{"formula": "indium gallium aluminum oxide (InGaAl2O6)", "sg": "R3, no. 146", "case": "at 6 GPa", "xc": "GGA-PBE", "volume strain ε_V [%]": -2.861}
{"formula": "GaAlP2", "sg": "Cm", "case": "+0.8% biaxial strain in the (001) plane", "xc": "GGA-PBEsol", "remark": "without LO-TO splitting", "highest phonon wavenumber at q = 0 (without LO–TO splitting) [cm⁻¹]": 432}
{"formula": "SbVN2Cl2", "case": "sheet, +1.6% biaxial strain in its plane", "xc": "MS2", "calculated E_gap [eV]": 0.00}
{"formula": "iron dichloride", "sg": "P4_2/mnm, no. 136", "case": "-1.6% biaxial strain in the (001) plane", "xc": "PET-OMat-S (machine-learned potential)", "remark": "not the ground state", "strain energy [meV/atom]": 1.735, "average in-plane stress (tensile positive) [GPa]": -0.845}
{"formula": "gold hafnium manganese fluoride (Au2Hf2MnF14)", "sg": "C2/m, no. 12", "xc": "PBE+U", "net magnetic moment μ [μB/atom]": 0.26}
{"formula": "Ca2SSe", "sg": "P-6m2", "xc": "PBE0@PBE", "calculated E_gap [eV]": 4.38}
{"formula": "Mn-Fe-Ni compound MnFe2Ni", "sg": "P4/mmm, no. 123", "xc": "CHGNet 0.3.0 (machine-learned potential)", "mean atomic volume [Å3/atom]": 10.6}
{"formula": "Be2Zn3Se2Te3", "sg": "R3m, no. 160", "xc": "r²SCAN", "reciprocal of the direction-averaged inverse hole effective mass [m0]": 0.317}
{"formula": "CSi5", "sg": "I-4m2", "xc": "GGA-PBEsol", "mean atomic volume [Å3/atom]": 16.4}
{"formula": "Fe-Ir-Ni compound FeIr2Ni", "sg": "P4/mmm, no. 123", "xc": "GGA-PBEsol", "mean density of states in a window of roughly ±0.2 eV centred on E_F [states/eV per atom]": 1.261, "average band velocity magnitude at E_F [10⁵ m/s]": 3.071, "DOS spin polarization near E_F [%]": 16.37, "largest atomic spin magnetic moment [μ_B]": 2.523}
{"formula": "Ti-Co-Bi compound TiCo2Bi", "sg": "Fm-3m, no. 225", "case": "on the lattice of TiCo2Sn", "xc": "GGA-PBEsol", "mean density of states in a window of roughly ±0.2 eV centred on E_F [states/eV per atom]": 1.208, "average band velocity magnitude at E_F [10⁵ m/s]": 1.693, "largest atomic spin magnetic moment [μ_B]": 0.002, "DOS spin polarization near E_F [%]": -52.94}
{"formula": "B2NP", "sg": "P3m1", "xc": "GGA-PBEsol", "heat of formation [eV atom⁻¹]": -0.34}
{"formula": "Co-Ni-Al compound Co3NiAl4", "sg": "R3, no. 146", "xc": "MEAM (force field)", "mean atomic volume [Å3/atom]": 12.2}
{"formula": "molybdenum tin silicide (MoSnSi)", "sg": "P3_212, no. 153", "xc": "r2SCAN+D3(BJ)", "lowest zone-center optical phonon frequency (negative if imaginary) [cm⁻¹]": 113.6}
{"formula": "W2Mo2Se7Te", "sg": "Pm, no. 6", "case": "-1.5% biaxial strain in the (100) plane", "xc": "GFN1-xTB (tight binding)", "remark": "doubtful: it relaxed to a cell whose proportions differ from the given one's by over 8%", "calculated direct gap E_g,dir [eV]": 1.232}
{"formula": "θ-aluminum(III) oxide", "sg": "C2/m, no. 12", "case": "+1.6% uniaxial strain along [010], other dimensions held", "xc": "LDA", "electron effective mass m* [m0]": 0.38}
{"formula": "vanadium platinum nickel silicide (V2PtNiSi4)", "sg": "Pm, no. 6", "xc": "LDA", "mean density of states in a window of roughly ±0.2 eV centred on E_F [states/eV per atom]": 0.469}
{"formula": "TaWRu3Co3", "sg": "P4mm", "xc": "r²SCAN", "lattice parameter a [Å]": 3.742, "length of lattice vector c [Å]": 7.428, "ρ_calc [g/cm3]": 13.49, "average nearest-neighbor distance [Å]": 2.587, "shortest bond length from W to its first coordination sphere [Å]": 2.602, "maximum distance from W to its first-shell neighbors [Å]": 2.686}
{"formula": "RbSrLaWO6", "sg": "F-43m, no. 216", "xc": "LDA", "mean atomic volume [Å3/atom]": 15.1}
{"formula": "W3TiS7Se", "sg": "P3m1, no. 156", "xc": "PBE+rVV10L", "mean density of states in a window of roughly ±0.4 eV centred on E_F [states/eV per atom]": 0.169}
{"formula": "platinum zirconium phosphide (PtZrP2)", "sg": "P4/nmm, no. 129", "xc": "r²SCAN", "lowest zone-center optical phonon frequency (negative if imaginary) [cm⁻¹]": -99.96}
{"formula": "Co-Pt-Pd compound Co7PtPd6", "sg": "P4/mmm, no. 123", "case": "at 12 GPa", "xc": "GGA-PBEsol", "mean atomic volume [Å3/atom]": 12.1}
{"formula": "SnSi5C6", "sg": "C2, no. 5", "case": "at 10 GPa", "xc": "GFN1-xTB (tight binding)", "mean atomic volume [Å3/atom]": 11.0}
{"formula": "Cu3N", "sg": "Pm-3m", "xc": "r²SCAN", "remark": "without LO-TO splitting", "highest phonon wavenumber at q = 0 (without LO–TO splitting) [cm⁻¹]": 675, "experimental value": "Cu3N (cubic anti-ReO3, Pm-3m): highest zone-centre phonon = 629.1 cm⁻¹ (film, FTIR reflectivity and transmissivity)"}
{"formula": "platinum palladium nickel germanide (PtPdNi2Ge4)", "sg": "Pm, no. 6", "xc": "PET-OMat-S (machine-learned potential)", "B_0 [GPa]": 124}
{"formula": "MnCuTe2", "sg": "P-3m1", "xc": "RPBE", "remark": "without LO-TO splitting", "highest phonon wavenumber at q = 0 (without LO–TO splitting) [cm⁻¹]": 165}
{"formula": "lonsdaleite (carbon)", "sg": "P6_3/mmc, no. 194", "xc": "CHGNet 0.3.0 (machine-learned potential)", "polycrystalline shear modulus in the Voigt-Reuss-Hill approximation [GPa]": 203.1, "isotropic Young's modulus in the Voigt–Reuss–Hill (VRH) scheme [GPa]": 508.3, "C11 [GPa]": 639.6, "C12 [GPa]": 233.1, "C13 [GPa]": 134.9, "C33 [GPa]": 786.7, "experimental value": "C (diamond, Fd-3m): shear modulus = 533 GPa (polycrystal, 298 K), Young's modulus = 1000 GPa (298 K)"}
{"formula": "Pb2Hg2SeSTe2", "sg": "Pmm2, no. 25", "xc": "mBJ", "reciprocal of the direction-averaged inverse hole effective mass [m0]": 0.719}
{"formula": "Eu2Fe4P3As", "sg": "Amm2, no. 38", "xc": "PBE+U", "heat of formation [eV atom⁻¹]": -0.79}
{"formula": "tungsten(IV) sulfide", "case": "2D sheet, +1% biaxial strain in its plane", "xc": "LAK", "calculated E_gap [eV]": 0.00}
{"formula": "SnGe2Se3", "sg": "P-3m1, no. 164", "case": "+0.5% biaxial strain in the (0001) plane", "xc": "GGA-PBE", "lattice parameter a [Å]": 4.114, "length of lattice vector c [Å]": 10.02, "ρ_calc [g/cm3]": 5.662, "average nearest-neighbor distance [Å]": 2.882, "shortest bond length from Sn to its first coordination sphere [Å]": 2.999, "maximum distance from Sn to its first-shell neighbors [Å]": 2.999}
{"formula": "hafnium titanium oxide (HfTi3O8)", "sg": "P2, no. 3", "xc": "r2SCANh", "calculated E_gap [eV]": 3.98}